First-principles data

r2SCAN+rVV10, at 300 K with vibrations run on K3BaSbTe (Pmmn) finished: r2SCAN volume at 300 K including vibrational effects = 38.67 Å^3/atom
r2SCAN, at 300 K with vibrations run on Tm2NiAs2 (P63/mmc) finished: r2SCAN volume at 300 K including vibrational effects = 19.81 Å^3/atom; vs measured: volume = 19.85 Å³/atom (diffraction)